r²SCAN+rVV10 run on MoF6 (Pnma) finished: cell volume per atom = 13 Å3/atom [measured: volume = 14.16 Å³/atom (diffraction)]
DFT (r2SCAN) run on Y4Cu3Sb8 (I-42m) finished: cell volume per atom = 24 Å3/atom